DFT-r2SCAN gives LiLuRhSb [F$\bar{4}$3m, #216] a bulk modulus of 110 GPa. DFT-HSE06 gives Ba$_2$LaO$_6$Ru [R$\bar{3}$, #148] a volume of 16 A^3/atom. Experiment gives Ba2LaO6Ru (P-1) a volume of 15.59 Å³/atom (diffraction). DFT-PBEsol predicts that Co3B2 [P4/mbm] (at 6 GPa) has a magnetic moment per atom of 0.1 μB per atom. DFT-HSE06 gives Ni$_2$TiZn$_3$ [P4/mmm, #123] an electronic density of states near the Fermi level (within about 0.2 eV) of 0.499 states/eV per atom. LDA (VWN) gives hexagonal close-packed Rb an electronic density of states near the Fermi level (within about 0.2 eV) of 0.896 states/eV per atom and an average v$_F$ of 6.551 10⁵ m/s. SevenNet-0 (machine-learned potential) predicts that RuSi$_3$Zr$_2$ [P6$_3$/mmc, #194] has a bulk modulus of 170 GPa. DFT-PBEsol predicts that Co$_2$Cu$_2$Ni$_3$ [Cm, #8] has a ΔE$_f$ of 0.1 eV atom⁻¹. DFT-r2SCAN predicts that FeIr8 [I4/mmm] (+1% biaxial strain in the (001) plane) (remark: doubtful) has an elastic strain energy of 4.896 meV per atom. DFT-r2SCAN predicts that Pt$_3$Sc$_4$Zn [P4/mmm, #123] (+1.6% (001) biaxial strain, out-of-plane dimension fixed) has an electronic density of states near the Fermi level (within about 0.2 eV) of 0.484 states/eV per atom and a mean biaxial stress (tension positive) of 4.368 GPa. vdW-DF gives HI$_2$Lu [P6$_3$/mmc, #194] a volume of 28 A^3/atom. DFT-PBEsol predicts that Ag$_3$K$_2$LiO$_8$V$_2$ [P$\bar{4}$, #81] (+2% biaxial strain parallel to (001)) has a conduction-band effective mass of 0.93 m_0. DFT-PBEsol gives CsRbK2Pt2Te4 [C2] (-0.5% biaxial strain in the (010) plane) an elastic strain energy of 0.353 meV per atom and a mean biaxial stress (tension positive) of -0.336 GPa.